Calculated properties

## orthorhombic MoPt (Pmma), -1% uniaxial strain along [100]
PBEsol results
mean atomic volume: 14.8 Å³/atom

## tetragonal MgCdHg2Se4 (I-42m), +2% biaxial strain in the (110) plane
PBEsol results
mean atomic volume: 28.6 Å³/atom

## orthorhombic Hf3V2In3 (Immm)
HSE03 results
mean atomic volume: 19.5 Å³/atom

## trigonal PbSi5C3Ge3 (P3m1)
PET-MAD-S 1.6 (machine-learned potential) results
mean atomic volume: 15.8 Å³/atom

## VPb (P213)
BEEF-vdW results
mean atomic volume: 19.9 Å³/atom

## tetragonal CoRh6Ag (P4/mmm)
PET-OMat-S (machine-learned potential) results
remark: not the ground state
mean atomic volume: 14.2 Å³/atom

## orthorhombic Ba3SrNi4O8 (Imm2), +1% uniaxial strain along [001]
r2SCAN results
mean atomic volume: 15.3 Å³/atom

## L12 PdCu3 (Pm-3m), +0.75% uniaxial strain along [110]
OFR2 results
mean atomic volume: 12.2 Å³/atom
lab value: unstrained PdCu3 (Pm-3m): volume 12.56 Å³/atom (diffraction)

## Mg3ZnS2Se2 (P3m1)
MACE-MPA-0 (machine-learned potential) results
mean atomic volume: 24.4 Å³/atom

## monoclinic V4Pd4AgAu3 (C2), +0.5% biaxial strain in the (001) plane
PBEsol results
remark: doubtful
mean atomic volume: 14.7 Å³/atom

## orthorhombic Y3TaO7 (Cmcm)
HSE06 results
mean atomic volume: 13.1 Å³/atom
lab value: Y3TaO7 (C2221): volume 13.17 Å³/atom (diffraction)

## orthorhombic LuGeNO2 (Imma)
r2SCAN+rVV10 results
mean atomic volume: 10.5 Å³/atom

## monoclinic Sc2Pd4ZnIn (C2/m), R-3m order
PET-OMAD-S (machine-learned potential) results
mean atomic volume: 16.2 Å³/atom

## monoclinic HfZr3S8 (C2/m)
r2SCAN+D3(BJ) results
mean atomic volume: 22.6 Å³/atom

## monoclinic Na6CdSn2 (C2/m), at 4 GPa
LDA results
mean atomic volume: 22.7 Å³/atom

## Ti5Ni3Pd3Al (Imm2), at 12 GPa
EAM (force field) results
remark: doubtful: it relaxed to a cell whose proportions differ from the given one's by over 8%
mean atomic volume: 14.2 Å³/atom

## tetragonal V3CrC4 (P4/mmm)
PBEsol results
mean atomic volume: 8.6 Å³/atom

## monoclinic CuFeO2 (C2/m), -1.2% biaxial strain in the (001) plane
PBEsol results
mean atomic volume: 10.7 Å³/atom
lab value: unstrained CuFeO2 (R-3m): volume 11.41 Å³/atom (diffraction)

## rhombohedral CrTi2HfN4 (R3m), at 6 GPa
MACE-MPA-0 (machine-learned potential) results
mean atomic volume: 9.6 Å³/atom

## cubic BaTiO3
r2SCAN+D3(BJ)-ATM results
mean atomic volume: 12.7 Å³/atom
lab value: volume 12.87 Å³/atom (diffraction)

## monoclinic Cs2RbTl3I6 (C2/m), -1.2% biaxial strain in the (001) plane
PBEsol results
mean atomic volume: 46.4 Å³/atom

## cubic Li2Se (Pn-3m)
r2SCAN results
mean atomic volume: 27.9 Å³/atom
lab value: Li2Se (Fm-3m): volume 18.05 Å³/atom (diffraction)

## rhombohedral AgSn2Sb (R-3m)
PBEsol results
mean atomic volume: 25.3 Å³/atom

## cubic LaPd5 (F-43m)
r2SCAN+SOC results
mean atomic volume: 18.0 Å³/atom
lab value: LaPd5 (P6/mmm): volume 17.97 Å³/atom (diffraction)

## trigonal SnHgS2 (P-3m1)
PBEsol results
mean atomic volume: 25.2 Å³/atom

## cubic Hf3Sn (Pm-3m)
vdW-DF-cx results
mean atomic volume: 21.1 Å³/atom

## SeO2 (P42/mbc)
rev-vdW-DF2 results
mean atomic volume: 14.7 Å³/atom
lab value: volume 14.65 Å³/atom (173 K, diffraction)

## Pt3Se (Cmcm), at 8 GPa
PET-OMAD-S (machine-learned potential) results
mean atomic volume: 15.5 Å³/atom

## trigonal NbW3Se5Te3 (P3m1), +1.5% uniaxial strain along [0001]
rVV10 results
mean atomic volume: 23.9 Å³/atom

## Ag2CdSiSe3Te (Cm)
PBEsol results
mean atomic volume: 26.3 Å³/atom

## ilmenite-type ZnTiO3
PBEsol results
mean atomic volume: 10.3 Å³/atom

## Y4ZnPdAu2Al8 (Cm)
r2SCAN results
mean atomic volume: 19.1 Å³/atom